Computed values

| crystal | space group | system | theory | remark | result | measured |
|---|---|---|---|---|---|---|
| tetragonal Co2 Ge1 La1 Si1 | I4mm | -2.25% biaxial strain in the (110) plane, other dimensions held | PBEsol | - | calculated band gap 0.00 eV | - |
| wurtzite GaAs | P63mc | +0.75% uniaxial strain along [0001] | PBEsol | - | lowest optical phonon at the zone centre (negative if imaginary) 54.15 cm⁻¹ | - |
| tetragonal zirconium oxide sulfide | P4/nmm | -3.6% biaxial strain in the (110) plane | r2SCAN | - | volume 13.2 Å³/atom | unstrained ZrOS (P213): volume 15.40 Å³/atom (diffraction) |
| tetragonal In2 N5 Sc3 | I4/mmm | - | PET-OMat-S (machine-learned potential) | - | volume 12.1 Å³/atom | - |
| beta-trigermanium tetranitride | P6_3/m | +1.2% biaxial strain in the (0001) plane | PBEsol | doubtful | energy relative to the unstrained cell 4.082 meV/atom | - |
| monoclinic Ag4 Cu1 Ni1 Sn2 | Pm | -3.6% biaxial strain in the (010) plane | PBEsol | - | lattice constant a 4.776 Å; lattice constant b 4.739 Å; lattice constant c 5.645 Å; density 10.28 g/cm³; mean distance to the nearest neighbour 2.717 Å; shortest distance from Sn to its first shell of neighbours 2.705 Å | - |
| orthorhombic Hf1 O4 V1 | P2_12_12 | - | PET-OMat-S (machine-learned potential) | without LO-TO splitting | highest zone-center phonon 751 cm-1 | - |
| monoclinic Ge4 Ho4 In1 Ni2 | C2/m | - | PBE | - | lattice constant a 15.46 Å; lattice constant b 4.229 Å; lattice constant c 7.020 Å; β of the conventional cell 108.7 ° | - |
| trigonal S1 Se1 Zr1 | P3m1 | -2.4% uniaxial strain along [11-20] | PET-OMAD-S+D3(BJ) (machine-learned potential) | without LO-TO splitting | highest zone-center phonon 330 cm-1 | - |
| BaSrZr2O6 | Fm-3m | - | PET-MAD-S 1.6 (machine-learned potential) | - | volume 14.5 Å³/atom | - |
| orthorhombic Cr1 Si6 Ta2 | C222 | - | WC | - | density of states within about 0.2 eV of the Fermi level 0.400 states/eV per atom | - |
| trigonal Hf4 Se10 Zr1 | P-3m1 | -2.4% biaxial strain in the (0001) plane | r2SCAN+D3(BJ) | - | lattice constant a 3.662 Å; lattice constant c 31.28 Å; density 7.291 g/cm³; mean distance to the nearest neighbour 2.649 Å; shortest distance from Se to its first shell of neighbours 2.645 Å; longest distance from Se to its first shell of neighbours 2.664 Å | - |
| CoNi2Mn | P2/m | - | SevenNet-l3i5 (machine-learned potential) | - | formation energy 0.02 eV/atom | - |
| Hg2Zn3S4Se | R3m | - | Stillinger-Weber (force field) | - | bulk modulus 80 GPa | - |
| rhombohedral Cd1 Hg1 S5 Zn3 | R3m | +1.6% biaxial strain in the (0001) plane | Stillinger-Weber (force field) | - | volume 22.1 Å³/atom | - |
| Zn6SSe3Te2 | P3m1 | - | r2SCAN | - | calculated smallest direct gap 0.917 eV | - |
| indium(II) telluride (InTe) | - | nanosheet | PBE0@PBE | - | ionization potential 6.11 eV | - |
| hexagonal indium mononitride (InN) | P-6m2 | - | PBE | - | volume 13.6 Å³/atom | InN (P63mc): volume 15.39 Å³/atom (diffraction) |
| rhombohedral Fe1 Hf1 O3 | R-3 | - | PET-OMat-S (machine-learned potential) | - | elastic constant C11 263.7 GPa; elastic constant C12 161.6 GPa; elastic constant C13 95.07 GPa; elastic constant C33 179.7 GPa; elastic constant C44 11.24 GPa | - |
| orthorhombic Al16 Co9 La2 | Immm | - | PBE | - | volume 14.9 Å³/atom | - |
| beta-tridymite silicon(IV) oxide | P6_3/mmc | -3% biaxial strain in the (11-20) plane | PBE+D4 | doubtful | hole mass (harmonic mean over directions) 1.488 m_e | - |
| cubic Fe1 Ni2 O4 | Fd-3m | +1.5% biaxial strain in the (001) plane, other dimensions held | MACE-MPA-0 (machine-learned potential) | - | energy relative to the unstrained cell 5.002 meV/atom; mean in-plane stress, positive in tension 4.998 GPa | - |
| orthorhombic Nb1 S4 V1 | Cmmm | at 2 GPa | rSCAN | - | calculated band gap 0.00 eV | - |
| LiAsSe2 | R-3m | - | PBEsol+D3(BJ) | - | formation energy -0.57 eV/atom | - |